Within r²SCAN, tetragonal NiMo9Si6 (I-42m) is found to have a ratio of the second-greatest to the greatest of the three principal plasma energies of 0.78, a share of sunlight that a flat surface absorbs of 38 %, a transmittance of daylight through a film 200 nm thick of 0.00 %, a plasmonic quality −ε1/ε2 at 555 nm of 0.15, a reflectance at 555 nm of 59 % and a contrast of the reflectance between polarisations at 555 nm of 1 points.

triclinic La3CI5 (P-1) was studied in r2SCAN+rVV10, where its density equals 5.22 g/cm³, its energy above competing phases equals 2 meV/atom and its cohesive energy equals 4.60 eV/atom.

Within G0W0 with spin-orbit coupling, cubic ZrHfSrBaO6 (F-43m) is found to have a computed band gap of 5.54 eV.

Within r²SCAN, orthorhombic Ta3GeC (Cmcm) is found to have a bulk modulus of 243 GPa.

Within r2SCAN+rVV10, monoclinic ZnAg2SiO4 (Pc) (remark: without LO-TO splitting) is found to have a highest zone-center phonon of 937 cm-1.

orthorhombic ThBa3Te7 (Imm2) was studied in r2SCAN+rVV10, where its formation energy equals -1.56 eV/atom.

orthorhombic BeY2O4 (Pnma) was studied in r2SCAN+rVV10, where its volume equals 12.9 Å³/atom. In the lab, BeY2O4 (Pnma) shows a volume of 12.98 Å³/atom (diffraction).

orthorhombic WNb3Se2S6 (Imm2) was studied in r²SCAN, where its contrast of the reflectance between polarisations at 633 nm equals 8 points.

Within HSE, monoclinic ScBiCa2O6 (P21/c) (temperature: 300) is found to have a lattice thermal conductivity in its best direction at 300 K by the Boltzmann equation in HSE06 of 4.55 W/(m K), a mean lattice thermal conductivity with one isotope of each element at 300 K by the Boltzmann equation in HSE06 of 4.14 W/(m K), a share of the heat-carrying phonons' scattering that is by four-phonon collisions at 300 K by the Boltzmann equation in HSE06 of 11.4 %, a free path beyond which half of the heat is carried at 300 K by the Boltzmann equation in HSE06 of 40.2 nm, a lattice thermal conductivity along a at 300 K by the Boltzmann equation in HSE06 of 3.99 W/(m K) and a lattice thermal conductivity along b at 300 K by the Boltzmann equation in HSE06 of 3.87 W/(m K).

cubic ordered Cd0.25Zn0.75Se (P-43m) was studied in HSE, where its computed least direct gap equals 2.10 eV. Experimentally, Cd0.25Zn0.75Se (alloy, F-43m) has a band gap of 2.46 eV (film, 15 K, photoluminescence).

Within HSE, monoclinic As2TeSe2 (C2/m) is found to have a computed band gap of 0.82 eV. When As2TeSe2 (amorphous) is measured, the optical gap is 1.0 eV (298 K, glass; edge at 15% transmission, 0.178 cm thick (absorption about 8 cm-1), optical transmission).

Within r²SCAN, hexagonal Sn3Hf5O (P63/mcm) is found to have a formation energy of -0.93 eV/atom.

Within r2SCAN+rVV10, a (015)-oriented Pt2Mo-type Ni2Mo surface (Immm) (treated as non-magnetic) is found to have a work function of 4.97 eV.

Within Boltzmann equation in r2SCAN+rVV10, InGeTe (R-3m) is found to have a share of the lattice thermal conductivity that is tunnelling between modes at 300 K by the Boltzmann equation in r2SCAN of 0.30 % and a mean width of the phonons, as a share of their frequency, at 300 K by the Boltzmann equation in r2SCAN of 0.56 %.

Within r²SCAN, CaHg2Bi (I4/mmm) is found to have a density of 10.06 g/cm³, an energy above competing phases of 24 meV/atom, a cohesive energy of 1.77 eV/atom and a states at Fermi level of 0.26 per eV per atom.

Within r2SCAN+rVV10, tetragonal CdLiRbTe2 (I-4m2) is found to have a density of 4.82 g/cm³, an energy above competing phases of -40 meV/atom and a cohesive energy of 2.78 eV/atom.